{"compound": "Pb4Zr2HfSnO12", "space_group": "I4mm, tetragonal", "method": "RPBE", "computed E_gap [eV]": 2.3}
{"compound": "(010) YTlBr4 surface", "space_group": "Cmmm, orthorhombic", "system": "20.9 Å thick film", "method": "HSE06@PBE", "computed E_gap [eV]": 4.1}
{"compound": "Ag3PO4", "space_group": "P-43n", "method": "hybrid DFT (HSE06)", "computed E_gap [eV]": 1.8}
{"compound": "WMoS4", "space_group": "C2/m, monoclinic", "method": "hybrid DFT (HSE06)", "computed E_gap [eV]": 1.4, "expt.": "WMoS4 (alloy, P63/mmc): band gap = 1.4 eV (photoluminescence at ambient conditions)"}
{"compound": "OsO2", "space_group": "P42/mnm", "method": "DFT (PBE)", "computed E_gap [eV]": 0.0}
{"compound": "Al3P2As", "space_group": "Imm2, orthorhombic", "method": "DFT (PBE)", "computed E_gap [eV]": 1.5}
{"compound": "Li3Al2", "system": "(10-11) film, about 11 Å thick ({411} on the underlying cubic axes), with Cd for the outermost Li", "method": "rSCAN", "computed E_gap [eV]": 0.0}
{"compound": "LiNbO3-type LiTaO3", "method": "hybrid DFT (HSE06)", "computed E_gap [eV]": 5.2, "expt.": "optical gap = 4.64 eV (single crystal, optical absorption)"}
{"compound": "Cd4HgTe5", "space_group": "Imm2, orthorhombic", "method": "HSE06@PBE", "computed E_gap [eV]": 1.1, "expt.": "Cd4HgTe5 (alloy, F-43m): band gap = 1.05 eV (300 K, optical transmission)"}
{"compound": "(001) alpha-Ga surface", "system": "7.0 Å thick film", "method": "DFT (PBE)", "computed E_gap [eV]": 0.0, "expt.": "bulk Ga (Cmce): band gap = 0 eV (a metal, no gap)"}
{"compound": "monoclinic Ag2CO3", "method": "DFT (PBE)", "computed E_gap [eV]": 0.5, "expt.": "band gap = 2.5 eV (monoclinic)"}
{"compound": "zinc-blende AlP", "space_group": "F-43m", "system": "(110) surface, 5.8 Å film", "method": "DFT (PBE)", "computed E_gap [eV]": 0.4, "expt.": "bulk AlP (F-43m): band gap = 2.45 eV (300 K)"}